First-principles data

Compound & Space group & measured & Theory & Calculated band gap [eV] \\
\hline
FeScO2(OH)2 & Cc & - & r2SCAN+U & 2.94 \\
Cs$_{3}$RbO$_{2}$ & No. 6 & - & r2SCAN meta-GGA & 1.26 \\
Cu$_{2}$MnF$_{6}$ & No. 164 & - & DFT (PBE) & 0.23 \\
Cs$_{2}$MnCrO$_{4}$ & No. 36 & - & r2SCAN+rVV10 & 1.58 \\
LaAuTe & No. 62 & - & HSE06 hybrid DFT & 0.19 \\
KCu$_{3}$S$_{2}$ & No. 164 & KCu3S2 (C2/m): band gap = 1.46 eV (powder, UV-vis absorption) & HSEsol & 2.34 \\
Cs3CoI5 & P63 & - & DFT (PBE) & 1.09 \\
CaMnCl4 & I4_1/a & - & r2SCAN+U & 4.94 \\